{"compound": "β-NiAs₂", "system": "(001) plane strained biaxially by +1.6%, remaining dimensions unchanged", "lab value": "unstrained NiAs2 (β, rammelsbergite, marcasite type, Pnnm): band gap 0.05 eV (ceramic, thermal gap, approximate, from data at 400-500 K, resistivity vs temperature)", "method": "r2SCAN meta-GGA", "calculated bandgap energy [eV]": 0.00}
{"compound": "rhombohedral GaInPSb", "space_group": "R3m", "system": "-1% isotropic strain within the (0001) plane", "method": "PET-OMAD-S (machine-learned potential)", "frequency of the lowest Γ-point optical mode (negative values denote imaginary frequencies) [cm-1]": 32.30}
{"compound": "ordered W₀.₅Mo₀.₅O₃", "system": "ultrathin sheet", "method": "DFT (PBE)", "remark": "doubtful", "ionisation energy [eV]": 8.71}
{"compound": "tetragonal NiCoCaAs₂", "space_group": "I4̄m2", "method": "DFT (PBEsol)", "total magnetic moment per atom [μ_B/atom]": 0.18}
{"compound": "body-centered cubic Ti", "system": "at p = 6 GPa", "method": "r2SCAN meta-GGA", "DOS within ~0.2 eV of E_F [states/eV per atom]": 2.047, "mean Fermi velocity ⟨v_F⟩ [10⁵ m/s]": 3.212}
{"compound": "trigonal ordered In₀.₅Ga₀.₅As", "space_group": "P3m1", "method": "PET-OMat-S+D3(BJ) (machine-learned potential)", "atomic volume [Å³ per atom]": 25.8}
{"compound": "CdI2-type NiO₂", "method": "PET-OMat-S+D3(BJ) (machine-learned potential)", "atomic volume [Å³ per atom]": 10.0}
{"compound": "GaIn₅Se₆", "system": "ultrathin sheet, both in-plane lattice constants changed by +4.8%", "method": "HSE06@PBE", "calculated min. direct gap [eV]": 1.357}
{"compound": "orthorhombic WVTaN₃", "space_group": "Amm2", "method": "vdW-DF-cx", "remark": "doubtful: it includes the strain energy of another functional's geometry", "formation energy per atom [eV/atom]": -1.24}
{"compound": "tetragonal TaAlSn₂O₆", "space_group": "P4/mmm", "method": "PBE0", "calculated min. direct gap [eV]": 2.905}
{"compound": "ErPtCu4", "space_group": "F-43m", "method": "PET-OMat-S (machine-learned potential)", "frequency of the lowest Γ-point optical mode (negative values denote imaginary frequencies) [cm-1]": 79.18}
{"compound": "monoclinic PtSnS₄", "space_group": "P2/m", "system": "+1% isotropic strain within the (100) plane", "method": "r²SCAN+rVV10", "remark": "doubtful: it includes the strain energy of another functional's geometry", "strain energy per atom [meV atom⁻¹]": 4.676}
{"compound": "Co3Au3PdZn", "space_group": "P4mm", "method": "AM05", "DOS within ~0.2 eV of E_F [states/eV per atom]": 1.093, "spin polarization near the Fermi level [%]": -74.69, "largest local spin magnetic moment μ_spin [μB]": 1.799}
{"compound": "tetragonal Pd₂BaCSe", "space_group": "P4mm", "system": "-1% isotropic strain within the (100) plane", "method": "DFT (PBEsol)", "length of lattice vector c [angstrom]": 6.243, "density [g/cm^3]": 7.857, "average distance from each atom to its closest neighbor [angstrom]": 2.455, "shortest Ba–neighbor distance in the first coordination shell [angstrom]": 3.175, "longest Ba bond length in the first coordination shell [angstrom]": 3.333, "out-of-plane strain normal to (100) [%]": 1.001}
{"compound": "periclase (MgO)", "system": "+0.8% isotropic strain within the (001) plane", "lab value": "unstrained MgO (Fm-3m): band gap 7.83 eV", "method": "HSE06@PBE", "calculated min. direct gap [eV]": 6.383}
{"compound": "monoclinic Ti₂ThO₆", "space_group": "C2/m", "lab value": "formation enthalpy -3097 kJ/mol (298 K, oxide melt drop solution calorimetry)", "method": "MACE-MPA-0 (machine-learned potential)", "formation energy per atom [eV/atom]": -3.50}
{"compound": "trigonal ordered Si₀.₅Ge₀.₂₅Sn₀.₂₅", "space_group": "P3m1", "system": "-1.6% [112̄0] uniaxial strain", "method": "DFT (PBE)", "DOS within ~0.2 eV of E_F [states/eV per atom]": 0.058, "strain energy per atom [meV atom⁻¹]": 2.235, "uniaxial stress σ (positive in tension) [GPa]": -1.756}
{"compound": "BiOI", "system": "ultrathin sheet, +3% uniaxial strain along the shortest lattice vector, other dimensions fixed", "method": "LAK", "ionisation energy [eV]": 6.54}
{"compound": "B3 AlSb", "system": "(001) plane strained biaxially by -4.5%, remaining dimensions unchanged", "lab value": "unstrained AlSb (F-43m): hole mass 0.4 m_e", "method": "DFT-LDA", "hole conductivity effective mass (directional harmonic mean) [m_0]": 0.203, "strain energy per atom [meV atom⁻¹]": 51.34, "⟨σ_∥⟩ (tension positive) [GPa]": -6.929}
{"compound": "hexagonal ZnNaCO₃F", "space_group": "P6̄m2", "system": "at p = 4 GPa", "method": "GW (G₀W₀@PBE)", "calculated bandgap energy [eV]": 4.81}
{"compound": "monoclinic VTaO₅", "space_group": "P2/m", "system": "+3% isotropic strain within the (001) plane", "lab value": "unstrained VTaO5 (Pnma): volume 16.19 Å³/atom (diffraction)", "method": "PET-MAD-S 1.6 (machine-learned potential)", "remark": "doubtful: it relaxed to a cell whose proportions differ from the given one's by over 8%", "atomic volume [Å³ per atom]": 16.4}
{"compound": "tetragonal ordered Hf₀.₇₅Ti₀.₂₅O₂", "space_group": "I4̄2m", "system": "+1.2% [110] uniaxial strain", "method": "r2SCAN meta-GGA", "remark": "doubtful", "average electron effective mass [m_0]": 2.87}
{"compound": "rhombohedral ordered Ge₀.₂Si₀.₈C", "space_group": "R3m", "method": "PET-OMat-S (machine-learned potential)", "atomic volume [Å³ per atom]": 10.8}
{"compound": "cubic MnS₂", "space_group": "Fd3̄m", "system": "-0.75% [111] uniaxial strain", "lab value": "unstrained MnS2 (Pa-3): volume 18.76 Å³/atom (diffraction)", "method": "MACE-MPA-0 (machine-learned potential)", "atomic volume [Å³ per atom]": 18.7}
{"compound": "hexagonal Li₆CSe", "space_group": "P6̄m2", "method": "MACE-MPA-0 (machine-learned potential)", "G_H [GPa]": 18.43, "Young's modulus E in the Hill approximation [GPa]": 48.12, "elastic stiffness coefficient c11 [GPa]": 69.10, "elastic stiffness coefficient c12 [GPa]": 48.60, "elastic stiffness coefficient c13 [GPa]": 7.85, "elastic stiffness coefficient c33 [GPa]": 105.2}
{"compound": "rhombohedral SnSb₂O₆", "space_group": "R3", "system": "+1.5% [112̄0] uniaxial strain, lateral dimensions fixed", "method": "DFT-LDA", "strain energy per atom [meV atom⁻¹]": 0.758, "uniaxial stress σ (positive in tension) [GPa]": 1.063}
{"compound": "monoclinic TiSiSe₄", "space_group": "P2", "method": "DFT (PBE)", "atomic volume [Å³ per atom]": 37.0}
{"compound": "orthorhombic Ti₂N₂Se", "space_group": "Cmc2₁", "method": "DFT (PBEsol)", "atomic volume [Å³ per atom]": 18.2}
{"compound": "rhombohedral MnCdSSe", "space_group": "R3m", "method": "r2SCAN meta-GGA", "remark": "doubtful: it includes the strain energy of another functional's geometry", "formation energy per atom [eV/atom]": -0.82}
{"compound": "4H-SiC", "lab value": "band gap 3.26 eV (4H, below 5 K)", "method": "TPSS", "calculated bandgap energy [eV]": 2.36}
{"compound": "monoclinic AlSc₂YN₄", "space_group": "C2", "system": "-1.5% isotropic strain within the (100) plane", "method": "PET-MAD-S 1.6 (machine-learned potential)", "atomic volume [Å³ per atom]": 11.2}
{"compound": "B2 MgLi", "system": "at p = 1.5 GPa", "method": "DFT (PBE)", "DOS within ~0.2 eV of E_F [states/eV per atom]": 0.408, "mean Fermi velocity ⟨v_F⟩ [10⁵ m/s]": 9.237}